Task: estimate the PBEsol result for rhombohedral ScAlO3 (R3c) (+0.8% (0001) biaxial strain).
Answer: calculated energy band gap 4.66 eV

Q: What does PBEsol give for monoclinic Ge3Si (C2/m) (+3% strain applied along the [001] axis) (remark: doubtful: so small a gap may close between the k-points)?
A: The calculated energy band gap is 0.07 eV.

Q: What does HSE06 give for monoclinic SiGe (Cm)?
A: The calculated energy band gap is 1.09 eV.
As measured, Si0.5Ge0.5 (alloy, amorphous) has an optical gap of 1.43 eV (film, hydrogenated a-Si,Ge:H, about 50 at.% Ge, magnetron sputtered, Tauc plot).

Q: What does LDA give for a sheet of MoSe2?
A: The calculated energy band gap is 1.62 eV.

Task: estimate the PBEsol result for orthorhombic LaSb2 (Cmcm) (+0.5% (001) biaxial strain).
Answer: calculated energy band gap 0.00 eV
Experimentally, unstrained LaSb2 (Cmce) has a band gap of 0 eV (a metal, no gap).

Q: What does PBEsol give for rhombohedral ScIn3O6 (R32) (R32 configuration, 38% heteroatomic pairs)?
A: The calculated energy band gap is 1.85 eV.

Q: What does PBE give for Ni2GeSi (Pmn21) (+1% biaxial strain in the (010) plane)?
A: The calculated energy band gap is 0.00 eV.

Q: What does LDA give for Ruddlesden-Popper Ba2PbO4 (I4/mmm) (at p = 20 GPa)?
A: The calculated energy band gap is 1.67 eV.
Experimentally, Ba2PbO4 (I4/mmm) has an optical gap of 1.45 eV (from a Tauc plot, at an unstated temperature, by diffuse reflectance, on a powder).

Task: estimate the PBEsol0 result for orthorhombic K2CuAs (Cmcm) (at p = 1.5 GPa).
Answer: calculated energy band gap 2.56 eV

Q: What does revTPSS give for tetragonal NbAs (I4_1md)?
A: The calculated energy band gap is 0.00 eV.
Experimentally, it has a band gap of 0 eV (metallic, no gap).

Task: estimate the HSE03 result for cubic Rb4WS4 (P-43m).
Answer: calculated energy band gap 0.00 eV

Q: What does r2SCAN+D3(BJ) give for tetragonal MgZnCl4 (P-4m2) (+1% strain applied along the [110] axis)?
A: The calculated energy band gap is 4.82 eV.